First-principles data

According to HSE06@PBE, the (010) surface of Ge4SSeTe2 (Cm) (10.0 Å film) has an ionization potential of 4.91 eV. At the LDA level, CoTe2 (Pnnm) shows a density of states within about 0.2 eV of the Fermi level of 0.841 states/eV per atom. According to PBE+D3, the neutral Te vacancy in rock-salt calcium telluride (#225) (Te-rich limit, 32-atom supercell) (remark: doubtful: it includes the strain energy of another functional's geometry) has a formation energy of 4.34 eV. According to PBEsol, the neutral Hf vacancy (site 2 of 2) in ZrHfN2 (#164) (relative to the pure elements, supercell of 36 atoms) (remark: doubtful) has a formation energy of 2.66 eV. In experiments on HfSiO4 (I41/amd), the formation enthalpy is -2050 kJ/mol (powder, 298 K, drop solution calorimetry). At the LDA level, hafnium silicate (#5) (remark: doubtful: it includes the strain energy of another functional's geometry) shows a formation energy of -3.17 eV per atom. According to PET-MAD-S 1.6 (machine-learned potential), AlGa5P2NAs3 (#6) has a volume of 19.8 Å³ per atom. According to WC, the (100) surface of IrPtSi2 (Pmn21) (3.5 Å film) has a density of states within about 0.4 eV of the Fermi level of 0.612 states/eV per atom. At the PBE+D3(BJ) level, a freestanding sheet of LiO4I (#88) (layer number N = 1) shows an electron affinity of 6.00 eV. According to PBE+D3(BJ), a neutral S interstitial in 2H-tin disulfide (27-atom simulation cell, +1% equibiaxial strain parallel to (0001)) has a largest shift of a host atom of 0.612 Å. According to HSE06@PBE, the (110) chalcopyrite cadmium tin phosphide surface (slab thickness = 6.3 Å) has an ionization potential of 5.70 eV. According to r2SCAN, MgZn2Se3 (Imm2) has a formation energy of -1.04 eV per atom. At the WC level, a freestanding sheet of Fe4S2TeSe (remark: doubtful: the cell and its end members may not have kept one structure) shows an energy of mixing from Fe2SSe and Fe2STe as such sheets of -1.537 meV/atom. According to PET-MAD-S 1.6 (machine-learned potential), Si3CGe2 (#119) has a volume of 17.6 Å³ per atom. In experiments on Cu (Fm-3m), the volume is 11.81 Å³/atom (diffraction). According to r2SCAN, Cu (Fm-3m) has a volume of 11.5 Å³ per atom. According to LDA+U, substitutional Sb on the Se site in MnSe2O6 (#14) (with 25% antimony) has a net spin moment of the cell of 5 μB and a largest spin moment on one atom of 2.970 μB. At the r2SCAN level, the (110) ZnAgPt2 surface (#123) (slab thickness = 8.1 Å) shows a work function of 4.84 eV. At the PBE+D3(BJ) level, InGa3Se3S (P3m1) shows a lattice constant a of 3.798 Å and a lattice constant c of 16.03 Å. According to optB88-vdW, Y3TiO6 (R3) (remark: doubtful: the average over energy may be far from the value at the Fermi level itself, and can even change the other way) has a spin polarisation near the Fermi level of 93.14 %. According to PBEsol, the (10-10) surface of NbSiC2 (P63mc) (11.0 Å film) has a work function of 4.09 eV. According to r2SCAN, the neutral Ti vacancy (site 2 of 3) in VTi3Si2C2 (#156) (relative to the pure elements, supercell of 32 atoms) (remark: doubtful) has a formation energy of 4.99 eV. According to PBEsol, substitutional Cl on the O site (next to 4 Be) in ZnBe3O4 (#38) (site fraction 1/16) has a theoretical widest gap near the Fermi level of 3.142 eV and a theoretical gap between filled and empty levels of 0.000 eV. According to PBE+D3(BJ), In3Se2S (#8) has a formation energy of -0.53 eV per atom. At the PBE level, NiPtFe (#1) shows a lattice constant a of 2.690 Å, a lattice constant b of 4.528 Å, a lattice constant c of 6.876 Å, a density of 13.14 g/cm³, a mean distance to the nearest neighbour of 2.551 Å and a mean distance from Ni to its 12 nearest neighbours of 2.635 Å. According to PBE, the (0001) α-quartz-type carbon dioxide surface (slab thickness = 6.1 Å) has an ionization potential of 9.19 eV. According to PBEsol, the (11-20) AlAgAu surface (#160) (slab thickness = 4.4 Å) has a surface energy of 1.21 J/m². At the MS2 level, a neutral Cl interstitial in lithium chloride (#71) (+1.5% biaxial (110) strain, 54-atom supercell, Cl-rich conditions) (remark: doubtful: it includes the strain energy of another functional's geometry) shows a formation energy of 2.77 eV. According to r2SCAN, YCuAs2 (P4/nmm) has a formation energy of -0.95 eV per atom. At the PET-OMat-S (machine-learned potential) level, substitutional Y on the Sr site in Pt2Sr (#227) (site fraction 1/8) shows a substitution energy of -0.49 eV. At the r2SCAN level, substitutional P on the N site (next to 6 Nb) in Nb3TaN4 (#8) (site fraction 1/12) shows a lattice constant a of 7.795 Å, a lattice constant b of 2.988 Å, a lattice constant c of 7.809 Å, a mean distance from the doped site to its 6 nearest neighbours of 2.363 Å and a change in volume per atom of 4.043 %. At the SevenNet-l3i5 (machine-learned potential) level, Mn3CdZn2Te6 (#149) (remark: not the ground state; doubtful: the cell and its end members may not have kept one structure) shows an energy of mixing from CdMnTe2 and ZnMnTe2 in the P312 structure of -2.750 meV/atom. At the PBEsol level, the (001) surface of Co2Pd (Immm) (15.8 Å film) shows a surface energy of 2.77 J/m². According to PBE, the neutral Si vacancy (site 6 of 8) in GeSi2 (#6) (24-atom host supercell) has a mean outward shift of the defect site's first shell of neighbours of 0.340 Å and a largest shift of a host atom of 0.729 Å.